Simulation summary

| compound | space group | system | method | result | observed |
|---|---|---|---|---|---|
| calcium zirconium selenide (Ca3ZrSe4) | P3m1 | - | r2SCAN+rVV10 | elastic shear modulus 44 GPa; Young modulus 109 GPa | - |
| V6CoNi | Pm-3 | - | r2SCAN meta-GGA | net magnetization 0.00 μB per atom | - |
| strontium yttrium antimonide (Sr3Y2Sb4) | R3 | - | r2SCAN meta-GGA | net magnetization 0.00 μB per atom | - |
| lanthanum manganese nitride (La3Mn2N6) | I4/mmm | - | DFT (PBEsol) | max. atomic moment 1.63 Bohr magnetons; magnetization 0.00 T; absolute value of the spin polarization at EF 0.00 %; lowest energy among non-FM spin configurations, referenced to FM -15 meV per magnetic atom | - |
| lutetium iridium oxide (LuIrO4) | C2/m | - | r2SCAN meta-GGA | calculated band gap Eg 0.24 eV | - |
| Al2MgO4 spinel | - | - | r2SCAN meta-GGA | atomic volume 9.4 Å^3/atom | volume = 9.87 Å³/atom (diffraction) |
| PO2 | Pnma | - | r2SCAN+rVV10 | elastic shear modulus 37.9 GPa; Young modulus 90.2 GPa | - |
| intermetallic Ba2AgAu6 | P2/m | - | r2SCAN meta-GGA | atomic volume 25.0 Å^3/atom | - |
| ZrTiN2 | P4/mmm | - | r2SCAN meta-GGA | calculated band gap Eg 0.00 eV | - |
| Nb9VO25 | P-1 | - | r2SCAN+rVV10 | ΔHf -2.89 eV per atom | - |
| CaMoNiO6 | P-1 | - | r2SCAN+U | max. atomic moment 1.66 Bohr magnetons; magnetization 0.00 T; lowest energy among non-FM spin configurations, referenced to FM -18 meV per magnetic atom | - |
| AsCsTe | I-4 | start: HSE06 | G0W0@HSE06 | minimum direct G0W0 band gap (HSE06 starting point) 2.97 eV; minimum direct gap minus fundamental gap (G0W0 on HSE06) 0.18 eV | - |